Simulation summary

When wurtzite mercuric sulfide [P6₃mc, No. 186] is calculated with rev-vdW-DF2, the energy relative to the Cmcm phase is -178.8 meV/atom.
When intermetallic Sc₄CuAgAl₂ [P4/mmm, No. 123] ((001) in-plane biaxial strain of -2%) is calculated with LDA, the atomic volume is 18 Å³ per atom.
We ran PBEsol on MoAs [I41md] (-1% biaxial strain in the (001) plane) and found that its atomic volume is 16 Å³ per atom.
When dicobalt phosphide [Fm-3m, No. 225] ((001) in-plane biaxial strain of +2.25%) is calculated with PBEsol, the density of states N(E) averaged over approximately E_F ± 0.2 eV is 0.560 states/eV per atom, the average Fermi velocity is 4.594 10⁵ m/s, the strain energy per atom is 17.41 meV/atom and the average in-plane stress (tensile positive) is 10.82 GPa.
We ran PBEsol on ordered Ge₁.₅Si₀.₅C [P3m1, No. 156] (at 4 gigapascals) and found that its density of states N(E) averaged over approximately E_F ± 0.2 eV is 0.273 states/eV per atom.
When ScSbO₄ [Cmmm, No. 65] (+5.4% shear, axes [001] and [010]) is calculated with PBE (remark: doubtful: the differences between the cells may be largely numerical noise or rounding), the conduction-band effective mass is 0.33 m_e.
We ran r2SCAN on NaBiS2 [P4/mmm] and found that its cell length a is 4.062 Å, its cell length c is 5.523 Å, its calculated density is 5.396 g/cc and its mean nearest-neighbor separation is 2.761 Å.
When vanadium cadmium germanide (VCd₂Ge) [P4/mmm, No. 123] is calculated with SevenNet-l3i5 (machine-learned potential), the C44 is 10.93 GPa, the Hill-averaged Poisson ratio is 0.429, the longitudinal wave speed c_L in a polycrystal is 3.203 km s⁻¹, the transverse sound velocity v_t of the polycrystalline aggregate is 1.131 km s⁻¹ and the θ_D^el is 144.7 K.
When chalcopyrite silver gallium telluride is calculated with PBE, the atomic volume is 32 Å³ per atom. Measurements on it find a volume of 29.51 Å³/atom (diffraction).
We ran GW (G0W0@PBE) on rock-salt cadmium sulphide [Fm-3m, No. 225] and found that its calculated smallest valence-to-conduction band gap at the same k-point is 2.243 eV. Experimentally, CdS (wurtzite, P63mc) has a band gap of 2.41 eV (direct).
When a freestanding sheet of HfPbTe₂Se₂ (at the lattice parameters of HfSnTe₂Se₂) is calculated with revPBE (remark: doubtful), the work function φ is 5.3 eV.
When Sr2FeO3F [P4/nmm] (spins alternating (001) planes) is calculated with PBEsol, the net magnetization is 0.0 μB/atom.
When BaNiCr3O8 [R-3m] is calculated with PBE+U, the atomic volume is 15 Å³ per atom.
When indium aluminum oxide (InAlO₃) [R3c, No. 161] ((0001) in-plane biaxial strain of -1%) is calculated with PBE, the ε_zz (z normal to the (0001) plane) is 0.690 %.
When TaTe4 [P4/mcc] is calculated with LAK, the atomic volume is 32 Å³ per atom. Experimentally, TaTe4 (P4cc) has a volume of 28.89 Å³/atom (diffraction).
When strontium zirconium telluride (SrZrTe₃) [P6₃/mmc, No. 194] is calculated with PBEsol (remark: doubtful: it includes the strain energy of another functional's geometry), the formation energy is -1.1 eV per atom.